vacancy-ordered double perovskite Cs2PtCl6 in Fm-3m by DFT-PBEsol -> hole mass (harmonic mean over directions) 3.282 m_e
hexagonal tungsten sulfide WS2 in P-6m2, No. 187, at 0.5 GPa by rev-vdW-DF2 -> volume 18 Å³/atom; vs experimental value: WS2 (R3m) at ambient pressure: volume = 17.74 Å³/atom (diffraction)
triclinic C4N5S3 in P-1, No. 2, at 4 GPa by r²SCAN+D3(BJ) -> density of states within about 0.4 eV of the Fermi level 0.147 states/eV per atom
SnTe in I4/mmm by rVV10 -> density of states within about 0.2 eV of the Fermi level 0.206 states/eV per atom, mean Fermi velocity 5.655 10⁵ m/s
rhombohedral hafnium niobium carbide Hf4Nb3C6 in R-3m, No. 166 by SOGGA11 -> volume 14 Å³/atom
trigonal titanium tungsten molybdenum selenide TiWMoSe6 in P3m1, No. 156 by rVV10 (remark: without LO-TO splitting) -> top optical phonon 317 cm-1
gray Se, +4.5% [11-20] uniaxial strain, lateral dimensions fixed by r²SCAN+D3(BJ) -> mean electron mass 0.25 m_e
rhombohedral Cu2Pb3Se3Te2 in R-3m, No. 166 by PET-OMat-S (machine-learned potential) -> volume 26 Å³/atom
trigonal Mn3ZnSeTe3 in P3m1, No. 156 by DFT-PBEsol -> net moment 1.8 μB/atom
Na3LuCl6 in R3 by DFT-PBEsol -> mean electron mass 0.40 m_e
rhombohedral scandium indium gallium oxide Sc2InGaO6 in R3, No. 146, R3 ordered phase, 33% dissimilar pairs by MACE-MPA-0 (machine-learned potential) -> volume 13 Å³/atom
monoclinic In4N3P in Pm, No. 6 by GFN1-xTB (tight binding) -> volume 20 Å³/atom
trigonal RaAs2O6 in P-31m, No. 162 by PET-MAD-S 1.6 (machine-learned potential) -> volume 14 Å³/atom
monoclinic HfTiVTa2C5 in Pm, No. 6, (001) biaxial strain, ε = +2.4% by TM -> theoretical band gap 0.0 eV
trigonal Cr2Ru intermetallic in P-3m1, No. 164 by DFT-r2SCAN (remark: doubtful) -> net moment 0.7 μB/atom
AlB2-type YSi2, +3.38% shear, axes [1-100] and [11-20] by DFT-HSE06 -> density of states within about 0.2 eV of the Fermi level 0.494 states/eV per atom, mean Fermi velocity 7.618 10⁵ m/s
orthorhombic calcium tin sulfide CaSnS3 in Cmcm, No. 63 by DFT-PBEsol -> bulk modulus 66 GPa
orthorhombic La2Cd6SiGe in Amm2, No. 38 by DFT-HSE06 -> volume 24 Å³/atom
MoTaS4 in Pmmn by rVV10 -> energy of formation -1.1 eV/atom
Hf5TiRh8In2 in P2/m, +2.4% biaxial strain in the (100) plane, other dimensions held by DFT-PBEsol -> density of states within about 0.4 eV of the Fermi level 0.703 states/eV per atom, energy relative to the unstrained cell 21.80 meV/atom, mean in-plane stress, positive in tension 8.203 GPa
MgS in P3m1 by mBJ -> hole mass (harmonic mean over directions) 1.329 m_e
C6H16O14 in P-1 by HSE06+D3 -> theoretical band gap 6.9 eV
trigonal RhSeBr in P3m1, No. 156 by r²SCAN+rVV10 -> shear modulus (Hill average) 18.93 GPa, Young's modulus (Hill average) 48.51 GPa, elastic constant C11 116.9 GPa, elastic constant C12 35.66 GPa, elastic constant C13 18.62 GPa
orthorhombic MgRuIn intermetallic in Amm2, No. 38, (001) biaxial strain, ε = -3.6% by DFT-r2SCAN -> energy relative to the unstrained cell 34.57 meV/atom, mean in-plane stress, positive in tension -9.438 GPa
BaSn2 in Pnma by DFT-HSE06 -> theoretical band gap 0.4 eV
triclinic C2H8ClNOPb in P-1, No. 2 by HSE06+D3(BJ) -> mean electron mass 2.20 m_e
rhombohedral BiAlO3 in R3c by DFT-r2SCAN -> hole mass (harmonic mean over directions) 1.967 m_e
tetragonal cadmium tin oxide CdSnO2 in I-42d, No. 122 by DFT-r2SCAN -> volume 18 Å³/atom
M-YTaO4 in C2/c by DFT (LDA) (remark: doubtful: it includes the strain energy of another functional's geometry) -> energy relative to the P21 structure -54.23 meV/atom
orthorhombic gallium aluminum phosphide Ga2AlP3 in C222, No. 21 by DFT-PBEsol -> bulk modulus 85 GPa
tetragonal Li5PS in P4/mmm, No. 123 by MACE-MPA-0 (machine-learned potential) (remark: without LO-TO splitting) -> top optical phonon 437 cm-1
tetragonal AuAlSiO4 in I-4, No. 82 by SevenNet-0+D3(BJ) (machine-learned potential) -> volume 14 Å³/atom